Calculated properties

When rhombohedral GaAlNAs (space group R3m, rhombohedral) is calculated with PBE, the volume per atom is 16 Å^3/atom.

When Se (P3121) is measured, the volume is 27.26 Å³/atom (diffraction). We ran r2SCAN+D3(BJ) on trigonal Se (space group P3121) and found that its volume per atom is 27 Å^3/atom.

When HgTaO3 (space group Pm-3m) is calculated with SCAN, the volume per atom is 13 Å^3/atom.

We ran PBEsol on rhombohedral BaSr₃F₈ (space group R3̄m, rhombohedral) (-1% biaxial strain in the (0001) plane) and found that its volume per atom is 17 Å^3/atom.

When trigonal Ga₄Se₃S (space group P3m1, trigonal) is calculated with PBE+D3(BJ), the volume per atom is 24 Å^3/atom.

We ran PET-MAD-S 1.6 (machine-learned potential) on rhombohedral Nb₂CSi (space group R3̄m, rhombohedral) (at 5 GPa) and found that its volume per atom is 14 Å^3/atom.

When tetragonal Y₂AuCuSb₄ (space group P4̄m2, tetragonal) is calculated with PBEsol, the volume per atom is 23 Å^3/atom.

When YScSb4 (space group Amm2) (-3.6% biaxial strain in the (100) plane) is calculated with optB88-vdW, the volume per atom is 26 Å^3/atom.

In experiments on unstrained SiS2 (I-42d), the volume is 21.34 Å³/atom (diffraction). We ran PBEsol on tetragonal SiS2 (space group I-42d) (-4.5% uniaxial strain along [100]) and found that its volume per atom is 21 Å^3/atom.

When Sc3In2N5 (space group I4/mmm) (+0.75% uniaxial strain along [001]) is calculated with SevenNet-0 (machine-learned potential), the volume per atom is 12 Å^3/atom.

We ran PBEsol on cubic RuSi₂ (space group Fm3̄m, cubic) and found that its volume per atom is 15 Å^3/atom.

When CuAu-ordered GaAlAs₂ (space group P4̄m2, tetragonal) (-2% biaxial strain in the (001) plane) is calculated with LDA, the volume per atom is 22 Å^3/atom.